Formula	Space group	Case	measured	Method	Remark	Result
Sc$_{2}$SeTe$_{2}$	R-3m, no. 166	+2.25% shear strain between [1-100] and [11-20]	-	rVV10	doubtful: the gap is so narrow that the bands may be crossed or inverted	calculated band gap 0.13 eV
GeS2	Fdd2	-	volume 24.82 Å³/atom (diffraction)	PBEsol	-	volume 27.5 Å³/atom
Pb$_{4}$PdPt	P4/mmm, no. 123	-	-	PBEsol	-	density 12.52 g/cm³; mean distance to the nearest neighbour 2.898 Å; lattice constant a 4.739 Å; lattice constant c 6.677 Å; mean distance from the Pb site to its 4 nearest neighbours 2.898 Å
NiIrNb$_{6}$	Pm-3, no. 200	-	-	HSE06	-	lowest optical phonon at the zone centre (negative if imaginary) 108.6 cm⁻¹
Ba2Ga3Si	P6/mmm	-3% biaxial strain in the (11-20) plane, other dimensions held	-	PBEsol	-	density of states within about 0.4 eV of the Fermi level 0.524 states/eV per atom; energy relative to the unstrained cell 18.28 meV/atom; mean in-plane stress, positive in tension -3.951 GPa
Cu2InAlS3Se	P1	-	-	PBEsol	-	energy of formation -0.63 eV/atom
PtSiS	Pca21	at 5 GPa	-	PBEsol	-	volume 15.5 Å³/atom
Hf2SnNbSe8	P3m1	-	-	MS1	doubtful: it includes the strain energy of another functional's geometry	energy of formation -0.93 eV/atom
PtMo$_{2}$Ti$_{3}$	P4/mmm, no. 123	at 6 GPa	-	HSE06	-	density of states within about 0.2 eV of the Fermi level 0.795 states/eV per atom
Cu$_{8}$PtNi	P2/m, no. 10	-	-	PBEsol	without LO-TO splitting	top optical phonon 278 cm-1
AgLi$_{2}$NaI$_{4}$	I-42m, no. 121	-1.5% uniaxial strain along [110]	-	r²SCAN+D4	-	volume 35.4 Å³/atom
Cs$_{8}$AsPI$_{2}$	C2/m, no. 12	-	-	mBEEF	doubtful: the gap is so narrow that the bands may be inverted	mean electron mass 0.29 m_e